Calculated properties

Crystal & Space group & Method & Remark & Formation energy [eV/atom] & measured \\
\hline
gallium(III) bromide (GaBr$_{3}$) & P2$_{1}$/c & revTPSS & it relaxed far from the starting structure & -0.85 & GaBr3 (phase not stated): formation enthalpy -92.4 kcal/mol (298 K) \\
Heusler HfRu$_{2}$Sn & - & MACE-MPA-0 (a learned potential that was trained on PBE), at its own relaxed structure and not DFT's & - & -0.64 & - \\
foordite (tin niobate) & - & r2SCAN+rVV10 & - & -2.64 & - \\
Ni3Ti-type Pd$_{3}$Ti & - & PET-OMATPES (a learned potential that was trained on r2SCAN), at its own relaxed structure and not DFT's & - & -0.65 & formation enthalpy -260 kJ/mol \\
hexagonal GePd$_{2}$ & P$\bar{6}$2m & vdW-DF-cx & - & -0.56 & - \\
N$_{3}$PZn$_{2}$ & Cmc2$_{1}$ & optB88-vdW & - & -0.48 & - \\
CdI2-type palladium ditelluride & - & vdW-DF2 & - & -0.24 & formation enthalpy -75.75 kJ/mol (298.15 K, solution calorimetry) \\
molybdenum diiodide (MoI$_{2}$) & Cmce & PBE0 & it relaxed far from the starting structure & -0.52 & formation enthalpy -105 kJ/mol \\